Calculated properties

RPBE run on olivine LiMgO4P finished: static permittivity = 9 [experimental value: static permittivity 6.4 (ceramic, sintered at 950 °C)]
vdW-DF-cx run on BaIn2La2Se7 (Pbam) finished: energy of formation = -1.5 eV per atom
DFT (r2SCAN) run on B6Ba (Pm-3m) finished: elastic constant C33 = 397 GPa, elastic constant C44 = 115 GPa, elastic constant C66 = 115 GPa
B3LYP run on sinoite (N2OSi2) finished: volume = 12 Å³ per atom [experimental value: volume 11.81 Å³/atom (diffraction)]
MS2 run on GeS3Sn (P2_1/c) finished: energy of formation = -0.5 eV per atom
hybrid DFT (HSE06) run on Zn2In2S5 (R3m) finished: volume = 22 Å³ per atom [experimental value: volume 22.00 Å³/atom (diffraction)]
PBE0 run on chalcopyrite CuAlS2 (I-42d) finished: volume = 19 Å³ per atom [experimental value: volume 18.38 Å³/atom (diffraction)]
MS2 run on Au2Zr (I4/mmm) finished: spin moment of Zr = 0.11 μB
RPBE run on Heusler AlMn2V finished: lattice constant a = 5.863 Å [experimental value: a = 5.897 Å]
vdW-DF2 run on tetragonal InTe2Tl (I4/mcm) finished: volume = 39 Å³ per atom [experimental value: volume 32.38 Å³/atom (diffraction)]
revPBE run on α-OSn finished: energy of formation = -1.1 eV per atom [experimental value: formation enthalpy -285.8 kJ/mol (romarchite)]
r2SCAN+D3 run on fergusonite LaNbO4 (C2/c) finished: volume = 14 Å³ per atom [experimental value: volume 13.85 Å³/atom (diffraction)]
revPBE run on theta-Al2Cu (I4/mcm) finished: bulk modulus = 96 GPa [experimental value: bulk modulus 117 GPa (powder, equation of state fit)]
DFT (PBEsol) run on CaFeO6Si2 (C2/c) (remark: of the electrons alone, at long wavelengths) finished: refractive index = 2.24, birefringence = 0.676 [experimental value: refractive index 1.73 (hedenbergite, at 589 nm, single value), size of the birefringence 0.027 (hedenbergite, at 589 nm)]
revPBE run on CdI2-type Br2Co (remark: it relaxed far from the starting structure; in its own antiferromagnetic order) finished: net moment = 0.0 μB per atom
MS2 run on yttrium gallium garnet (Ga5O12Y3) finished: calculated band gap = 3.7 eV [experimental value: band gap 6.6 eV (garnet, 298 K)]
vdW-DF-cx run on Ti2AlC MAX phase (P63/mmc) finished: lattice constant a = 3.045 Å, lattice constant c = 13.657 Å [experimental value: a = 3.04 Å (Cr2AlC type)]
revTPSS run on full-Heusler Cu2InMn finished: volume = 14 Å³ per atom [experimental value: volume 14.80 Å³/atom (diffraction)]
r2SCANh run on 3R-CrCuO2 finished: calculated least direct gap = 3.15 eV [experimental value: smallest direct gap 3.24 eV (powder, 295 K, diffuse reflectance)]
PBE0 run on pyrite-type NiS2 finished: spin moment of Ni = 1.52 μB [experimental value: ordered moment 1.17 μB (for Ni)]
AM05 run on Heusler Co2MnSi finished: spin moment of Co = 1.07 μB, spin moment of Mn = 2.83 μB [experimental value: ordered moment 0.75 μB (Heusler, for Co), ordered moment 3.6 μB (L21, for Mn)]
PBE+D3 run on AlB2-type B2Y (P6/mmm) finished: volume = 12 Å³ per atom [experimental value: volume 12.12 Å³/atom (diffraction)]
r2SCAN-L run on tetragonal AuBr3Cs perovskite (I4/mmm) finished: calculated least direct gap = 0.56 eV [experimental value: band gap 1.6 eV (optical measurement)]
r2SCAN+U+rVV10 run on MoO5V (P4/n) finished: lattice constant a = 6.552 Å, lattice constant c = 4.127 Å [experimental value: a = 6.608 Å]
LAK run on Bi12TiO20 (I23) finished: elastic constant C33 = 116 GPa, elastic constant C44 = 21.8 GPa, elastic constant C66 = 21.8 GPa [experimental value: C44 25 GPa (295 K, piezoelectric resonance)]
r2SCAN0 run on tetragonal BaO3Ti finished: calculated band gap = 4.4 eV [experimental value: band gap 3.3 eV]
rVV10 run on Zr5Ge3 (P63/mcm) finished: net moment = 0.0 μB per atom
optB86b-vdW run on BNaO8Si3 (P-1) finished: elastic constant C33 = 114 GPa, elastic constant C44 = 55.9 GPa, elastic constant C66 = 37.0 GPa
vdW-DF-cx run on Ir3La (R-3m) finished: lattice constant a = 5.355 Å, lattice constant c = 26.419 Å [experimental value: a = 5.32, c = 26.34 Å (rhombohedral PuNi3 type, hexagonal setting, diffraction)]
CAM-B3LYP run on B3Ba5FO9 (Pnma), at the r²SCAN equilibrium geometry finished: calculated band gap = 8.8 eV [experimental value: optical gap 5.42 eV (orthorhombic, Sr5(BO3)3F type, single crystal, 80 K, optical absorption)]
RPBE run on C15 HfMo2 finished: net moment = 0.0 μB per atom
AM05 run on CaFe4Sb12 (Im-3) finished: spin moment of Fe = 0.50 μB